Simulation summary

Calculations on perovskite potassium nickel trifluoride (space group No. 221) with DFT-r2SCAN yield a bulk modulus B of 86 GPa. In the lab, it shows a bulk modulus of 85.07 GPa (cubic perovskite, 298 K, adiabatic, from single-crystal elastic constants, ultrasonic pulse).
Calculations on antifluorite lithium sulfide with optB86b-vdW yield a heat of formation of -1.42 eV atom⁻¹. Experiment gives it a formation enthalpy of -440 kJ/mol (298 K, thermochemical tables).
With HSE06+D3, we obtain for Ni2SiO4 (space group Fd-3m) (remark: D3 may have made this false) an elastic stiffness constant C33 of 396 GPa, an elastic stiffness constant C44 of 110 GPa and an elastic stiffness constant C66 of 110 GPa. When it is measured, the C44 is 106 GPa (spinel, single crystal, 298 K).
With B3LYP, we obtain for zabuyelite (lithium carbonate) (space group No. 15) a computed Eg^dir of 7.65 eV. Experimentally, Li2CO3 (C2/c) has an optical gap of 7.5 eV (roughly, between 7.1 and 7.6 eV by the onset's assumed shape, at 295 K, by reflection electron energy loss spectroscopy).
Calculations on defect chalcopyrite HgGa2S4 (space group I-4) (on the r2SCAN structure) with PBE0 yield a computed energy band gap of 3.32 eV. Measurements on it find a band gap of 2.84 eV (defect chalcopyrite, 298 K).
With LC-ωPBE, we obtain for calcite-type FeBO3 (space group R-3c) (on the r2SCAN+U structure) a computed Eg^dir of 9.10 eV.
Calculations on NiPS3 (space group C2/m) with optB86b-vdW yield a spin contribution to the Ni magnetic moment of 1.09 Bohr magnetons. In experiments on it, the ordered moment is 1.05 μB (for Ni, by neutron diffraction).
With vdW-DF-cx, we obtain for AlVTe2O8 (space group No. 14) a computed Eg^dir of 2.55 eV. Measurements on it find a band gap of 2.9 eV (UV-vis diffuse reflectance).
With B3LYP, we obtain for CaTe2O5 (space group P21/c) an ion-clamped dielectric constant of 3.19.
Calculations on zinc-blende cadmium selenide with r²SCAN+D4 yield a mean atomic volume of 28.5 Å^3/atom. When CdSe (P63mc) is measured, the volume is 28.05 Å³/atom (diffraction).
Calculations on defect chalcopyrite CdGa2S4 (space group I-4) with PBE+D3 yield a heat of formation of -0.72 eV atom⁻¹.
Calculations on α-boron suboxide with r²SCAN0 yield an elastic stiffness constant C33 of 502 GPa, an elastic stiffness constant C44 of 196 GPa and an elastic stiffness constant C66 of 256 GPa.